HSE06 gives cubic RbCdCl₃ a computed energy band gap of 3.19 eV.
vdW-DF-C09 gives GaAl₂C (space group P6₃/mmc) a near-Fermi-level density of states (DOS, window half-width ≈ 0.2 eV) of 0.247 states/eV per atom.
RPA@r²SCAN gives Zr2VAu (space group P4/mmm) a formation enthalpy of -0.23 eV per atom.
r2SCAN gives Nb₃MoN₂ (space group P3m1) an elastic stiffness constant C33 of 411.1 GPa, an elastic stiffness constant C44 of 89.15 GPa, a VRH Poisson's ratio of 0.318, an isotropic aggregate VP of 6.808 km s⁻¹, a transverse wave speed cT in a polycrystalline solid of 3.515 km s⁻¹ and an elastic Debye temperature θD of 494.1 K.
GAM predicts that MgMn₃SeTe₃ (space group Amm2) (remark: not the ground state) has an average electron effective mass of 0.11 mₑ.
r²SCAN+D3(BJ) gives HgTe (space group F4̄3m) an average volume per atom of 34.9 Å3/atom. Experiment gives it a volume of 33.50 Å³/atom (diffraction).
PBEsol+D3 gives K₂HgSiTe₄ (space group I4̄2m) (remark: doubtful: it includes the strain energy of another functional's geometry) a formation enthalpy of -0.52 eV per atom.
optPBE-vdW gives La₃RuSn (space group Pm3̄m) (remark: without LO-TO splitting) a highest Γ-point phonon frequency of 126 cm⁻¹.
SevenNet-l3i5 (machine-learned potential) predicts that TiW₂AlC₂ (space group P6₃/mmc) has a VRH shear modulus G of 81.28 GPa, an isotropic Young's modulus in the Voigt–Reuss–Hill (VRH) scheme of 216.3 GPa, an elastic stiffness constant C11 of 327.3 GPa, an elastic stiffness constant C12 of 144.9 GPa, an elastic stiffness constant C13 of 163.9 GPa and an elastic stiffness constant C33 of 312.7 GPa.
PET-OMAD-S (machine-learned potential) predicts that ordered Ga₀.₂₅Al₀.₇₅Sb₀.₂₅As₀.₇₅ (space group P3m1) has a VRH shear modulus G of 30.95 GPa, an isotropic Young's modulus in the Voigt–Reuss–Hill (VRH) scheme of 79.29 GPa, an elastic stiffness constant C11 of 101.1 GPa, an elastic stiffness constant C12 of 42.45 GPa, an elastic stiffness constant C13 of 32.88 GPa and an elastic stiffness constant C33 of 125.5 GPa.
DD-RSH-CAM predicts that C₆H₈N₃S₅Re (space group P1̄) has a computed energy band gap of 3.04 eV.
rev-vdW-DF2 gives SiBr3 (space group R-3) (remark: doubtful: two programs disagree under rev-vdW-DF2) an average electron effective mass of 0.97 mₑ.
r²SCAN+D3(BJ) predicts that SnIBr₂ (space group C2/m) ((001)-plane biaxial strain: -3%) has an average volume per atom of 40.8 Å3/atom.
r2SCAN gives BaV₃O₈ (space group C2/m) an average volume per atom of 15.1 Å3/atom.
SevenNet-0 (machine-learned potential) gives Mg4RhPd2Ag (space group R-3m) a formation enthalpy of -0.57 eV per atom.
r2SCAN predicts that TaO₂ (space group I4₁/a) has an average electron effective mass of 1.41 mₑ.
r2SCAN gives AgAuCu₃In (space group P3m1) a near-Fermi-level density of states (DOS, window half-width ≈ 0.4 eV) of 0.284 states/eV per atom.
GFN1-xTB (tight binding) gives InB3NP3 (space group Pm) (remark: without LO-TO splitting) a highest Γ-point phonon frequency of 958 cm⁻¹.
revTPSS gives Fe6Ga2N (space group Fm-3m) a near-Fermi-level density of states (DOS, window half-width ≈ 0.2 eV) of 1.015 states/eV per atom, a spin polarisation in the vicinity of the Fermi level of -14.17 % and a highest spin magnetic moment among all atomic sites of 1.989 μ_B.
WC predicts that ordered ZnSe₀.₅Te₀.₅ (space group Pmmn) has a computed energy band gap of 0.00 eV. In the lab, ZnSe0.5Te0.5 (alloy, F-43m) shows a band gap of 2.12 eV.
rVV10 predicts that C₈O₄Te₂ (space group Pnnm) ((001)-plane biaxial strain: +3%) has an average volume per atom of 16.7 Å3/atom.
HSE06 predicts that C₆H₆Cl₆FeO₉Ru₂ (space group P1̄) has a highest spin magnetic moment among all atomic sites of 3.556 μ_B.
PBEsol predicts that MgCoCu₂B (space group P4/mmm) has a near-Fermi-level density of states (DOS, window half-width ≈ 0.2 eV) of 0.622 states/eV per atom, a VRH shear modulus G of 57.88 GPa, an isotropic Young's modulus in the Voigt–Reuss–Hill (VRH) scheme of 153.4 GPa, an elastic stiffness constant C11 of 301.8 GPa, an elastic stiffness constant C12 of 63.80 GPa and an elastic stiffness constant C13 of 59.10 GPa.
PBEsol predicts that WMo₂Ni (space group R3̄m) has an average volume per atom of 14.5 Å3/atom.
AM05 gives CMn₂ (space group C2/m) (parallel spins) a near-Fermi-level density of states (DOS, window half-width ≈ 0.4 eV) of 1.076 states/eV per atom, a spin polarisation in the vicinity of the Fermi level of 42.00 % and a highest spin magnetic moment among all atomic sites of 1.557 μ_B.
r2SCAN gives NiIn₄ (space group I4/mmm) an average volume per atom of 21.7 Å3/atom.
r2SCAN gives WCr₂PtC (space group P4/mmm) ((001)-plane biaxial strain: +1%) a magnetic moment of 0.00 μB/atom.
PBEsol gives MgTi₂C (space group R3̄m) a near-Fermi-level density of states (DOS, window half-width ≈ 0.2 eV) of 0.553 states/eV per atom and a mean Fermi velocity ⟨vF⟩ of 2.558 10⁵ m/s.
r²SCAN+D3(BJ) gives Hf₃SSe₃Te₂ (space group P3m1) a formation enthalpy of -1.41 eV per atom.
PBEsol predicts that HfTa₂CrC₃ (space group R3m) has a computed energy band gap of 0.00 eV.
PBEsol gives NaLaZr2O6 (space group R3) a computed energy band gap of 3.94 eV.
HSEsol predicts that Ba₂YAgO₄ (space group P4/mmm) (external pressure of 10 GPa) has an average volume per atom of 17.8 Å3/atom.